DFT results

r2SCAN, corrected for spin-orbit coupling run on RhSn2 (space group I4/mcm) finished: enthalpy of formation = -0.35 eV atom⁻¹
DFT (r2SCAN) run on orthoferrite ytterbium ferrite finished: enthalpy of formation = -2.58 eV atom⁻¹
optB88-vdW run on tetragonal thallium monoselenide (space group I4/mcm, #140) finished: enthalpy of formation = -0.28 eV atom⁻¹ [experiment: formation enthalpy = -61.3 kJ/mol, or -0.318 eV/atom (298 K)]
HSEsol run on NaInTe2 (space group I4/mcm) finished: lattice parameter a = 8.232 Å, length of lattice vector c = 7.147 Å [experiment: a = 8.33 Å]
PBE0 run on γ-CuTi-type ZrAg finished: enthalpy of formation = -0.13 eV atom⁻¹
LAK run on PbVO3Cl (space group Pnma) finished: V/N = 16.7 Å³/atom
optB86b-vdW run on Cs2TeI6 (space group Fm-3m) finished: lattice parameter a = 11.664 Å [experiment: a = 11.7 Å]
DFT (PBE) run on rock-salt rubidium hydride (space group Fm-3m, #225) finished: V/N = 27.7 Å³/atom [experiment: volume = 27.50 Å³/atom (diffraction)]
vdW-DF2 run on beta-NaFeO2-type lithium thioindate finished: theoretical lowest direct bandgap = 1.81 eV [experiment: band gap = 3.56 eV (295 K, optical transmittance)]
DFT (PBE) run on CdCl2-type NiCl2 (space group R-3m) finished: high-frequency relative permittivity = 4.19
revPBE+D3 run on MnWO4 (space group P2/c) (remark: D3 may have made this false; of the electrons alone, at long wavelengths) finished: refractive index = 2.83, birefringence = 0.404 [experiment: refractive index = 2.22 (huebnerite, at 589 nm), size of the birefringence = 0.13 (hübnerite, single crystal, at 589 nm)]
BEEF-vdW run on orthorhombic lanthanum ferrite finished: site-resolved spin magnetic moment of Fe = 3.64 μ_B [experiment: ordered moment = 3.9 μB (orthorhombic perovskite, for Fe)]
vdW-DF2 run on Ag3PO4 (space group P-43n) finished: V/N = 15.1 Å³/atom [experiment: volume = 13.68 Å³/atom (diffraction)]
HSE06+D3 run on cubic cadmium oxide (CdO) (space group Fm-3m, #225) finished: theoretical bandgap energy = 0.98 eV [experiment: optical gap = 2.2 eV]
r2SCAN+D3 run on rhodochrosite (manganese carbonate) (space group R-3c, #167) (remark: D3 may have made this false) finished: V/N = 10.1 Å³/atom [experiment: volume = 10.32 Å³/atom (diffraction)]
hybrid DFT (HSE06) run on rutile-type osmium dioxide finished: V/N = 10.7 Å³/atom [experiment: volume = 10.75 Å³/atom (diffraction)]
DFT (r2SCAN) run on zircon-type YAsO4 (space group I41/amd) finished: lattice parameter a = 7.067 Å, length of lattice vector c = 6.297 Å [experiment: a = 7.039, c = 6.272 Å (chernovite, single crystal)]
rev-vdW-DF2 run on rock-salt europium selenide finished: magnetization M = 3.48 μB/atom [experiment: saturation moment per atom = 3.35 μB (powder, saturation magnetization extrapolated to 0 K)]
vdW-DF3-opt2 run on hcp scandium finished: bulk elastic modulus = 57 GPa [experiment: bulk modulus = 56.6 GPa (CRC Handbook value)]
DFT (LDA) run on orthorhombic YGa (space group Cmcm, #63) finished: V/N = 22.4 Å³/atom [experiment: volume = 23.79 Å³/atom (diffraction)]
PBE0 run on cubic aluminum arsenide finished: lattice parameter a = 5.681 Å [experiment: a = 5.62 Å (zincblende, 298 K)]
DFT (LDA) run on tetragonal Sm2Ti2O5S2 (space group I4/mmm, #139) finished: enthalpy of formation = -3.18 eV atom⁻¹
B3LYP run on zinc-blende gallium phosphide (space group F-43m, #216) finished: enthalpy of formation = -0.55 eV atom⁻¹ [experiment: formation enthalpy = -102.5 kJ/mol, or -0.5312 eV/atom (cubic, 298 K)]
SCAN run on alpha-tin finished: bulk elastic modulus = 42 GPa [experiment: bulk modulus = 42.5 GPa (semiconducting form)]